First-principles data

2H-BaMnO3 (P63/mmc) by DFT-PBE -> highest spin magnetic moment among all atomic sites 2.451 μ_B; vs measured: ordered moment 1.31 μB (for Mn, 1.7 K, neutron powder diffraction)
La2NiTiO6 (Fm-3m) by DFT-PBEsol -> highest spin magnetic moment among all atomic sites 1.504 μ_B; vs measured: La2NiTiO6 (P21/c): ordered moment 2.05 μB (for Ni, 1.5 K, neutron powder diffraction)
SrV2F10 (C2) by PBE+U -> highest spin magnetic moment among all atomic sites 0.980 μ_B
KPbVO4 (Pnma) by PBE+U -> highest spin magnetic moment among all atomic sites 0.000 μ_B
SnCoGe (Pbca) by DFT-PBE -> highest spin magnetic moment among all atomic sites 0.000 μ_B
CdS2V2O10 (Fddd) by DFT-r2SCAN -> highest spin magnetic moment among all atomic sites 1.880 μ_B
TiFeCl6 (R3) by DFT (LDA) -> highest spin magnetic moment among all atomic sites 3.387 μ_B
FeCo2NiB4 (Pm), pressure: 16 GPa by DFT-PBE -> highest spin magnetic moment among all atomic sites 0.000 μ_B
HfV3O8 (Pm) by LDA+U -> highest spin magnetic moment among all atomic sites 1.092 μ_B
PbFeF4 (I4/mcm) by PBE+U -> highest spin magnetic moment among all atomic sites 3.780 μ_B
MgCdCr4Se8 (F-43m), spins ferromagnetic by DFT-HSE06 -> highest spin magnetic moment among all atomic sites 3.203 μ_B
KCoO2 (I-4), +1.5% biaxial strain in the (001) plane, other dimensions held by PBEsol+U -> highest spin magnetic moment among all atomic sites 2.808 μ_B
K2MnPI (Ima2), ferromagnetic configuration by DFT-r2SCAN -> highest spin magnetic moment among all atomic sites 4.130 μ_B
CuAgCr2Ti2S8 (Imm2), +1% axial strain in the [100] direction by DFT-PBEsol -> highest spin magnetic moment among all atomic sites 2.706 μ_B, E(ε) − E(0) 0.492 meV atom⁻¹, uniaxial tensile stress (negative in compression) 0.976 GPa
LiNiI3O9 (P-1) by PBE+U -> highest spin magnetic moment among all atomic sites 1.800 μ_B
FeNiO2 (P2/m) by DFT-PBE -> highest spin magnetic moment among all atomic sites 3.547 μ_B